orthorhombic CsAuHfSe2S [Cmcm] by r²SCAN+rVV10 → volume 26.1 Å³/atom
CsMnVS4 [I-4] by r²SCAN → largest atomic moment 3.97 μB, magnetisation 0.00 T, lead of parallel spins over the best other order -5 meV per magnetic atom
tetragonal Ac2CuO4 [I4/mmm] by r²SCAN → largest atomic moment 0.47 μB, magnetisation 0.00 T, lead of parallel spins over the best other order -37 meV per magnetic atom
orthorhombic CsCdBr3 [Imma] by DD-r²SCANH with spin-orbit coupling → theoretical band gap 3.06 eV; vs observed: CsCdBr3 (P63/mmc): optical gap 4.1 eV (experimental value quoted from earlier work)
triclinic K2Si5S11 [P1], gap: HSE06, wavelength: 589, thickness: 500 by r²SCAN+rVV10 with independent particles and HSE06's gap → spread of the onset of absorption between polarisations 0.13 eV, absorption coefficient at 589 nm 0.00 per μm, electronic permittivity by independent particles 4.86, Abbe number 19.6
orthorhombic HgP2 [Pna21] by r²SCAN+rVV10 → energy of formation 0.00 eV/atom
CdCl2-type CdBr2 [R-3m] by HSE06+D3 → net moment 0.00 μB/atom
tetragonal LaNiAcO4 [I4mm] by r²SCAN+U → net moment 0.00 μB/atom
orthorhombic GdScCu4 [Pmma] by GGA-PBE → volume 17.3 Å³/atom
tetragonal LiCuMoO4 [I-4] by GGA-PBE → theoretical least direct gap 1.60 eV
monoclinic FeCl2 [C2/m] by r²SCAN+U+rVV10 → density 3.25 g/cm³, energy above competing phases -264 meV/atom; vs observed: FeCl2 (lawrencite, R-3m): density 3.1 g/cm³
Y2MnFeO6 [P21/c] by r²SCAN+U → density 5.65 g/cm³, energy above competing phases 20 meV/atom